DFT results

crystal	space group	functional	V/N [Å3/atom]	measured
InGaSbAs	Pm	PET-MAD-S 1.6 (machine-learned potential)	28.7	-
Mn2SbBi	P-6m2	SevenNet-0 (machine-learned potential)	21.8	-
carbon (C)	Fmmm	rVV10	9.0	volume = 8.74 Å³/atom (diffraction)
GeSiO4	P21	SevenNet-0+D3(BJ) (machine-learned potential)	14.2	-
ordered Sn0.5Ge0.5Se2	C2/m	PBE+D3(BJ)	23.9	-
β-quartz germanium dioxide	P6222	r2SCAN	16.4	GeO2 (P42/mnm): volume = 9.22 Å³/atom (diffraction)
AgP2SbSe6	C2	PBE+D3(BJ)	25.0	-
clinopyroxene magnesium metagermanate	C2/c	rigid-ion Morse (force field)	11.6	volume = 10.88 Å³/atom (293 K, diffraction)
Cs3SrPb2Cl9	P-3m1	r2SCAN	36.6	-
lanthanum hexaboride (LaB6)	Pm-3m	r2SCAN	10.2	volume = 10.26 Å³/atom (diffraction)
hcp yttrium	P63/mmc	PBEsol	31.3	volume = 33.18 Å³/atom (diffraction)
Cu2InGaSe4	I-42m	LDA	22.3	-
Co3Pd	Imm2	SevenNet-l3i5 (machine-learned potential)	12.3	-
YHf2B6	R-3m	PBEsol	10.4	-
ordered Ga0.5Al0.5P	R3m	PET-OMAD-S (machine-learned potential)	20.3	-
ordered Mg0.25Hg0.75S	P3m1	PBE	26.0	-
ScTaMnCo	P4mm	PBEsol	14.3	-
cubic perovskite MgRbF3	Pm-3m	PBE	14.1	-
In5Ga3P4Sb4	Pm	PBEsol	27.6	-
GeSc2SeTe3	Imm2	LDA	25.7	-
α-beryllium bromide	-	r²SCAN+D3(BJ)	26.4	volume = 26.77 Å³/atom (diffraction)
Na4Cl3F	Pm-3m	PBE	21.0	-
Sr6Ca3La5	Pm	WC	41.4	-
Ba2SrCaTi4O12	I4/mmm	PBEsol	12.1	-
ordered In0.75Ga0.25S	Cm	PBE+D3(BJ)	25.0	-
orthorhombic cobalt monophosphide	-	PBEsol	11.1	volume = 11.66 Å³/atom (diffraction)
Sc3B5N8	Cm	r2SCAN	9.5	-
ordered Mg0.25Zn0.75O	Cm	PET-MAD-S 1.6 (machine-learned potential)	11.8	-
KAgCu6O4	R-3m	PBEsol	15.1	-
RhCuAl4	I422	LDA	14.6	-
ZrCo6Si6	P6/mmm	LDA	11.4	-
Hf2Zr2N3	R3m	PET-MAD-S 1.6 (machine-learned potential)	13.6	-